Simulation summary

compound; space group; case; functional; remark; result; observed
BePbSSe; P3m1; -; PET-OMAD-S (machine-learned potential); -; volume 24 Å³/atom; -
Al6Ir2Pt; No. 47; -; PET-OMAD-S (machine-learned potential); -; volume 17 Å³/atom; -
MoW3Se8; No. 44; (010)-plane biaxial strain: -2%; PBE+D3(BJ); -; calculated smallest direct gap 1.065 eV; -
InAgO; Cmme; -; DFT-PBE; -; "density 6.398 g/cm³; mean distance to the nearest neighbour 2.163 Å; lattice constant a 6.375 Å; lattice constant b 8.434 Å; lattice constant c 4.609 Å; mean distance from the Ag site to its 2 nearest neighbours 2.087 Å"; -
Ir4InCuO8; No. 216; -; DFT-PBE; -; density of states within about 0.4 eV of the Fermi level 0.311 states/eV per atom; -
Li2SO4 (lithium sulphate); No. 70; -; DFT-PBEsol; -; volume 10 Å³/atom; Li2SO4 (P21/c): volume = 11.70 Å³/atom (diffraction)
BiInAu4; No. 146; [0001] axis strained uniaxially by +3%; DFT-PBEsol; -; uniaxial stress, positive in tension 0.910 GPa; -
NbAlPb2O6; No. 123; (001)-plane biaxial strain: +1%; DFT (LDA); -; "hole mass (harmonic mean over directions) 0.405 m_e; energy relative to the unstrained cell 2.572 meV/atom; mean in-plane stress, positive in tension 3.717 GPa"; -
Al7InN8; No. 156; (10-10)-plane biaxial strain: +2%; MACE-MPA-0+D3(BJ) (machine-learned potential); -; volume 11 Å³/atom; -
tetrataenite (FeNi); -; [001] axis strained uniaxially by -1.6%; SevenNet-0 (machine-learned potential); -; volume 11 Å³/atom; unstrained FeNi (P4/mmm): volume = 11.49 Å³/atom (diffraction)
CrHfN2; P4/mmm; -; LDA (VWN); -; calculated band gap 0.0 eV; -
MoNb2N3; No. 187; [1-100] axis strained uniaxially by -1.5%; DFT-PBE; -; density of states within about 0.4 eV of the Fermi level 0.365 states/eV per atom; -
GaInAs2; No. 123; -; DFT (r2SCAN); -; "density of states within about 0.2 eV of the Fermi level 0.357 states/eV per atom; mean Fermi velocity 9.078 10⁵ m/s"; -
Sb2SeTe2; No. 166; lattice fixed to that of Ga2SeTe2; PBE+D3(BJ); doubtful; density of states within about 0.2 eV of the Fermi level 0.053 states/eV per atom; -
AlInPAs; No. 156; (0001)-plane biaxial strain: -1%; GFN1-xTB (tight binding); without LO-TO splitting; highest zone-center phonon 415 cm-1; -
hcp copper; No. 194; -; DFT-PBE; -; volume 12 Å³/atom; Cu (Fm-3m): volume = 11.60 Å³/atom (diffraction)